compound	symmetry	system	functional	remark	result	observed
nickeline (NiAs)	P63/mmc	+1.5% biaxial strain in the (0001) plane	r2SCAN	-	volume per atom 14.3 A^3/atom	unstrained NiAs (P63/mmc): volume 14.07 Å³/atom (diffraction)
triclinic hafnium zirconium selenide Hf5ZrSe8	P1, triclinic	-	PBEsol	-	DOS near E_F (about ±0.4 eV) 0.485 states/eV per atom	-
trigonal Zn3Se2Te	P3m1, trigonal	-	LDA	-	volume per atom 23.4 A^3/atom	-
rhombohedral Al7PBi2Sb4	R3m, rhombohedral	-	AK13	-	reciprocal of the direction-averaged inverse hole effective mass 0.245 m_0	-
orthorhombic Cu2ZnGeS4	Ama2, orthorhombic	-1% biaxial strain in the (001) plane	HSE06	-	unit-cell parameter a 7.503 Å; b-axis length 7.487 Å; lattice constant c 10.64 Å; crystal density 4.371 g/cm³; average nearest-neighbor distance 2.254 Å; shortest Ge–X distance (X in the first shell) 2.189 Å	unstrained Cu2ZnGeS4 (orthorhombic wurtz-stannite, Pmn21): density 4.35 g/cm³ (calculated from X-ray cell)
hexagonal Ti2CSb	P63/mmc, hexagonal	-	r2SCAN	-	DOS near E_F (about ±0.2 eV) 0.659 states/eV per atom; G_Hill 57.80 GPa; E_VRH 153.0 GPa; C11 208.1 GPa; C12 151.6 GPa; C13 85.59 GPa	-
trigonal gallium scandium nitride GaScN2	P-3m1, trigonal	on the lattice of GaAlN2	r2SCAN+D3(BJ)	-	calculated lowest direct bandgap 2.801 eV	-
orthorhombic C2Cl4N3P	Cmcm, orthorhombic	at 2 GPa	DD-PBE0	-	calculated electronic band gap 5.94 eV	-
CrNi2Sn	Pm-3m	-	r2SCAN	not the ground state	DOS near E_F (about ±0.4 eV) 0.670 states/eV per atom; spin polarization ratio near the Fermi energy 38.06 %; highest spin magnetic moment among all atomic sites 2.938 Bohr magnetons	-
cubic Mg-Hf-Cu compound MgHfCu4	F-43m, cubic	-	LAK	-	DOS near E_F (about ±0.2 eV) 0.301 states/eV per atom	-
tetragonal Ta-Nb-Ru compound Ta2NbRu3	P4/mmm, tetragonal	at 20 GPa	r2SCAN	-	unit-cell parameter a 2.994 Å; lattice constant c 9.935 Å; crystal density 14.13 g/cm³; average nearest-neighbor distance 2.647 Å; shortest Ru–X distance (X in the first shell) 2.606 Å; longest Ru bond length in the first coordination shell 3.171 Å	-
monoclinic Mg-In-Sn compound Mg4In4Sn	Cm, monoclinic	-	PBEsol	-	formation energy per atom -0.10 eV atom⁻¹	-
rhombohedral hafnium niobium oxide HfNb3O8	R-3m, rhombohedral	+2% biaxial strain in the (0001) plane	rSCAN	-	DOS near E_F (about ±0.4 eV) 0.624 states/eV per atom	-
Sc10CoRu	P-1	-	PBEsol	-	spin polarization ratio near the Fermi energy 0.64 %; highest spin magnetic moment among all atomic sites 0.194 Bohr magnetons	-
C2H7N3Se2	P-1	-	r2SCAN+D3(BJ)	-	volume per atom 10.4 A^3/atom	-
Co3GaAl2In	C2/m	-4.5% biaxial strain in the (001) plane	r2SCAN	-	calculated electronic band gap 0.00 eV	-
SmTi2AlN	P4/mmm	-	PET-OMat-S (machine-learned potential)	-	G_Hill 59.72 GPa; E_VRH 153.0 GPa; C11 208.1 GPa; C12 117.8 GPa; C13 40.17 GPa; C33 239.7 GPa	-
hexagonal Na3Ba3As2Bi	P-62m, hexagonal	-	PBEsol	-	bulk modulus B_0 31 GPa	-
TiAlMo5	Fmm2	at 6 GPa	HSE06	-	DOS near E_F (about ±0.2 eV) 0.522 states/eV per atom	-
tetragonal Ni-Pt-Al compound Ni5PtAl2	I4/mmm, tetragonal	-	HSE06	-	calculated electronic band gap 0.00 eV	-
tetragonal Mn-Fe-Ni compound Mn2Fe3Ni5	P4/mmm, tetragonal	-	MACE-MPA-0 (machine-learned potential)	-	bulk modulus B_0 136 GPa	-
orthorhombic Ge2N2O	Cmc21, orthorhombic	-	mBJ	-	calculated electronic band gap 4.63 eV	-
cubic V-Pd compound VPd3	Pm-3m, cubic	spins tetrahedral	PBEsol	-	magnetic moment per atom 0.00 μB/atom	-
monoclinic C2I4O2Pt2	C2/c, monoclinic	at 1 GPa	DD-r2SCANH	-	calculated lowest direct bandgap 2.954 eV	-
PtBi2SnO6	R3	-	PBEsol	-	volume per atom 14.0 A^3/atom	-
tetragonal cadmium indium selenide CdIn2Se4	P-42m, tetragonal	-	PBEsol+D3(BJ)	-	volume per atom 26.7 A^3/atom	-
rhombohedral La2Sb2Te3	R-3m, rhombohedral	-	rVV10	without LO-TO splitting	top zone-centre optical mode 132 cm⁻¹	-
Sr2Cu2O5	Pbam	-	PBEsol+DMFT	-	largest local d moment surviving at long times in the paramagnet 0.018 Bohr magnetons; maximum equal-time d-shell moment 0.862 Bohr magnetons; quasiparticle mass enhancement factor m*/m_b 1.159	-
tetragonal lanthanum cobalt platinum silicide LaCoPtSi2	P4/nmm, tetragonal	spins alternating (100) planes	r2SCAN	-	magnetic moment per atom 0.00 μB/atom	-
monoclinic magnesium vanadium fluoride MgVF6	Cm, monoclinic	-	PBEsol	-	volume per atom 13.9 A^3/atom	-
Cd4ZnS4Se	R3m	-	r2SCAN	-	calculated lowest direct bandgap 1.545 eV	-
monoclinic C2As4O4Se3	C2/c, monoclinic	-	rVV10	doubtful	reciprocal of the direction-averaged inverse hole effective mass 1.039 m_0	-